Calculated properties

DFT-HSE06 gives the (110) facet of Rh3NiGa2 (#123) (thickness t = 8.4 Å) (remark: doubtful) a spin polarisation near the Fermi level of 0.14 %.
DFT-PBEsol predicts that the (110) facet of MnAgAl2 (#123) (thickness t = 7.9 Å) (remark: doubtful) has a spin polarisation near the Fermi level of -20.63 %.
DFT-PBEsol predicts that the (100) surface of YbFe4Ge2 (P42/mnm) (7.1 Å film) has a spin polarisation near the Fermi level of -35.08 % and a largest spin moment on one atom of 2.008 μB.
DFT-r2SCAN predicts that a neutral Ti_{Zn} center in Ti2Ni9Zn (#123) (48-atom supercell) has a spin polarisation near the Fermi level of -31.55 %.
r2SCAN+rVV10 gives the (110) facet of ZrTi2V2N5 (#139) (thickness t = 6.4 Å) (remark: doubtful) a spin polarisation near the Fermi level of 3.26 %.
LDA+U gives the (001) facet of inverse trirutile WV2O6 (thickness t = 17.2 Å) (remark: doubtful: the cells may differ in a second way, such as a distortion that only some of them made, so their differences needn't come from the stated change) a spin polarisation near the Fermi level of 90.40 %.
DFT-r2SCAN predicts that a neutral V_{Pb} center (site 2 of 2) in TaFe2Pb3O9 (#164) (30-atom supercell) (remark: doubtful) has a spin polarisation near the Fermi level of 25.28 %.
SOGGA11 predicts that a neutral H_{i} center in MnFePt2Ni12 (#123) (32-atom supercell) (remark: doubtful: the average over energy may be far from the value at the Fermi level itself, and can even change the other way) has a spin polarisation near the Fermi level of -27.91 %.
DFT-HSE06 predicts that a Mn_{Ti} center in B11 TiAg (#129) (substitution level 1/16) has a spin polarisation near the Fermi level of 8.34 %, a net spin moment of the cell of 4.89 μB and a largest spin moment on one atom of 4.327 μB.
DFT-r2SCAN gives V5S8 (#12) a spin polarisation near the Fermi level of 69.69 % and a largest spin moment on one atom of 1.929 μB. When it is measured, the ordered moment is 1.5 μB (for V, neutron diffraction).
DFT-PBEsol predicts that an Os_{Ru} center in pyrochlore Ca2Ru2O7 (substitution level 1/8) has a spin polarisation near the Fermi level of -1.03 %.
DFT-PBEsol gives the (11-20) facet of CoCu2 (#187) (thickness t = 3.7 Å) (remark: doubtful) a spin polarisation near the Fermi level of -62.19 %.
DFT-PBEsol predicts that the (010) facet of CoCu7 (#11) (thickness t = 3.7 Å) (remark: doubtful) has a spin polarisation near the Fermi level of -51.03 %.
AM05 predicts that LuFe4Cu3O12 (#204) (remark: doubtful) has a spin polarisation near the Fermi level of -23.04 %.
DFT-HSE06 predicts that a neutral Al_{Co} center (next to 7 Al and 1 Ti) in TiCo6Al5 (#65) (36-atom supercell) has a spin polarisation near the Fermi level of 11.62 %, a net spin moment of the cell of 10.42 μB and a largest spin moment on one atom of 1.140 μB.
DFT-HSE06 predicts that a neutral Cu vacancy in ScCoCuSn (F-43m) (32-atom cell) has a spin polarisation near the Fermi level of -30.66 %, a net spin moment of the cell of 12.76 μB and a largest spin moment on one atom of 1.927 μB.
HSEsol gives the (110) facet of Fe3Pd5 (#123) (thickness t = 5.7 Å) (remark: doubtful) a spin polarisation near the Fermi level of -38.52 %.
DFT-r2SCAN gives a Fe_{Mn} center in L12 MnPt3 (#221) (substitution level 1/8) a spin polarisation near the Fermi level of 14.22 %, a net spin moment of the cell of 35.32 μB and a largest spin moment on one atom of 3.999 μB.
HSEsol gives the (10-10) facet of Zr3CoAl3Sn2 (#189) (thickness t = 6.0 Å) a spin polarisation near the Fermi level of 17.29 % and a largest spin moment on one atom of 0.948 μB.
DFT-PBEsol gives a P_{V} center in wakefieldite-(Nd) (NdVO4) (substitution level 1/6) a spin polarisation near the Fermi level of 99.99 %, a net spin moment of the cell of 18 μB and a largest spin moment on one atom of 2.884 μB.
HSE12s gives the (100) facet of MnPdP (#129) (thickness t = 7.3 Å) a spin polarisation near the Fermi level of 7.96 % and a largest spin moment on one atom of 4.286 μB.
rev-vdW-DF2 gives Co substituting for Pd (next to 2 Au and 10 Pd) in Pd7Au (Fm-3m) (14.3% Co) (remark: doubtful) a spin polarisation near the Fermi level of -42.86 % and a net spin moment of the cell of 4.014 μB.
DFT-PBEsol gives the (110) facet of TaFe4Al3 (#123) (thickness t = 4.1 Å) (remark: doubtful) a spin polarisation near the Fermi level of -49.72 %.
HSE03 predicts that Mn5ZnGa4 (P4/mmm) has a spin polarisation near the Fermi level of -41.82 % and a largest spin moment on one atom of 4.058 μB.
DFT-PBEsol gives an Ag_{Fe} center in B2 FeSi (doped with 12.5% silver) a spin polarisation near the Fermi level of 12.51 %, a net spin moment of the cell of 0.499 μB and a largest spin moment on one atom of 0.551 μB.
HSE12s predicts that Sc5Co4Sn (#123) (remark: doubtful) has a spin polarisation near the Fermi level of -2.58 % and a largest spin moment on one atom of 1.670 μB.
r2SCAN+D3(BJ) gives a free-standing 2D crystal of FeTaTe3 (#11) (2L) (remark: doubtful) a spin polarisation near the Fermi level of -23.35 %.
r2SCAN+D3(BJ) gives a free-standing 2D crystal of Hf2ZrV2Se10 (#12) (2L) (remark: doubtful) a spin polarisation near the Fermi level of 60.04 %.
DFT-PBEsol gives the (100) facet of Fe2ZnAl (#119) (thickness t = 5.4 Å) (remark: doubtful) a spin polarisation near the Fermi level of -46.76 %.
DFT-r2SCAN predicts that the (110) facet of Fe2Al (#141) (thickness t = 3.8 Å) (remark: doubtful) has a spin polarisation near the Fermi level of -24.28 %.
vdW-DF2 predicts that the (11-20) facet of Co3PtCu3 (#160) (thickness t = 5.1 Å) (remark: doubtful) has a spin polarisation near the Fermi level of -63.86 %.
DFT-PBEsol gives a Co_{Ir} center in Ir (doped with 12.5% cobalt) a spin polarisation near the Fermi level of 8.77 %.